ZnTe [F-43m, no. 216] by SOGGA => volume 28 Å³ per atom [expt.: volume = 28.08 Å³/atom (diffraction)]
TaNbAsP [Pmm2] by HSE06 => energy of formation -1.0 eV per atom
CdF2 [P3m1] by HSE06+D3(BJ) => theoretical smallest direct gap 4.953 eV [expt.: CdF2 (Fm-3m): smallest direct gap = 8.4 eV]
MgYZn₂Ga [I-4m2, no. 119] by SCAN (remark: doubtful: it includes the strain energy of another functional's geometry) => energy of formation -0.5 eV per atom
Mg₂SnSiP₄ [I-4, no. 82] by PET-OMat-S (machine-learned potential) => energy of formation -0.4 eV per atom
In₂Ga₂AsSb₃ [Pm, no. 6] by HISS => mean electron mass 0.04 electron masses
MgCd4Se2Te3 [R3m] by PBEsol => elastic constant C13 30.34 GPa, elastic constant C33 70.02 GPa, elastic constant C44 11.63 GPa, Poisson's ratio (Hill average) 0.356, longitudinal speed of sound in a polycrystal 3.402 km/s, transverse speed of sound in a polycrystal 1.607 km/s
CaSnO3 [R3c] by HSE06 => theoretical band gap 4.0 eV [expt.: CaSnO3 (Pnma): band gap = 4.4 eV (powder, diffuse reflectance)]
RbCaH₂F [P4/mmm, no. 123] by AFQMC => cohesive energy 3.203 eV/atom
In₃Ga [Pm-3m, no. 221] by optPBE-vdW => energy of formation 0.0 eV per atom
Fe₆TlGe [P4/mmm, no. 123] by r²SCAN+rVV10 => theoretical band gap 0.0 eV
InGa₃P₃As [R3m, no. 160] by PBEsol => volume 22 Å³ per atom